Simulation summary

AgCuSe3 [C2/c]; hybrid DFT (HSE06); calculated bandgap energy: 0.0 eV
BaAl4Se7 [Pc]; hybrid DFT (HSE06); calculated bandgap energy: 3.3 eV
Tl2BaMo2O8 [R-3m]; hybrid DFT (HSE06); calculated bandgap energy: 4.7 eV
Na2ZnSn2S6 [Fdd2]; hybrid DFT (HSE06); calculated bandgap energy: 2.8 eV [measured: band gap 2.71 eV (orthorhombic)]
C14H16F2N2O3 [P-1]; hybrid DFT (HSE06); calculated bandgap energy: 4.5 eV
Sr4LaMn5O15 [C2/m]; hybrid DFT (HSE06); calculated bandgap energy: 0.8 eV
Li2ZrI6 [R-3]; hybrid DFT (HSE06); calculated bandgap energy: 2.6 eV
Sr2NiRhO6 [Fm-3m]; hybrid DFT (HSE06); calculated bandgap energy: 1.1 eV
Sr4Ca3Sn3N2 [Cmmm]; hybrid DFT (HSE06); calculated bandgap energy: 0.0 eV
Y4SiSe3 [I4/mmm]; hybrid DFT (HSE06); calculated bandgap energy: 0.0 eV
Hf10VSb5 [I422]; DFT (r2SCAN); calculated bandgap energy: 0.0 eV
FeGeAsO [P4/nmm]; hybrid DFT (HSE06); calculated bandgap energy: 0.0 eV
KSrCoBr5 [C2/c]; hybrid DFT (HSE06); calculated bandgap energy: 4.3 eV
PaOBr [R-3m]; hybrid DFT (HSE06); calculated bandgap energy: 1.1 eV
KS2O3 [Cc]; hybrid DFT (HSE06); calculated bandgap energy: 5.1 eV
Ba3ScPu2O9 [P-3m1]; DFT (r2SCAN); calculated bandgap energy: 0.0 eV
Li2CaCrO4 [I-42m]; hybrid DFT (HSE06); calculated bandgap energy: 4.1 eV
RbTlNiBr6 [P312]; hybrid DFT (HSE06); calculated bandgap energy: 2.6 eV
La2O3 [R-3]; hybrid DFT (HSE06); calculated bandgap energy: 5.0 eV [measured: La2O3 (P-3m1): band gap 5.5 eV (optical edge)]
Ti5Ru4Au [P4/mmm]; DFT (r2SCAN); calculated bandgap energy: 0.0 eV
Y2Nb3Ge4 [P21/c]; DFT (r2SCAN); calculated bandgap energy: 0.0 eV
KCaAlTe3 [Cmcm]; hybrid DFT (HSE06); calculated bandgap energy: 2.0 eV
RbGa3S5 [P21/c]; r2SCAN+rVV10; calculated bandgap energy: 3.1 eV
CsTbS2 [P63/mmc]; hybrid DFT (HSE06) (remark: 4f levels left out); calculated bandgap energy: 3.1 eV
C15H15BF4N2 [P21]; hybrid DFT (HSE06); calculated bandgap energy: 3.7 eV
AgPd2S4 [Fd-3m]; hybrid DFT (HSE06); calculated bandgap energy: 0.0 eV
LaInSb2 [P4/mmm]; r2SCAN+rVV10; calculated bandgap energy: 0.0 eV
RaSrMnWO6 [F-43m]; r2SCAN+U; calculated bandgap energy: 2.4 eV
RbAc2AlS5 [I4/mcm]; r2SCAN+rVV10; calculated bandgap energy: 2.2 eV
C11H12N2O4S [P-1]; hybrid DFT (HSE06); calculated bandgap energy: 3.8 eV
FeP2O7 [P21/m]; hybrid DFT (HSE06); calculated bandgap energy: 0.0 eV
PbH2F6 [C2/c]; hybrid DFT (HSE06); calculated bandgap energy: 4.4 eV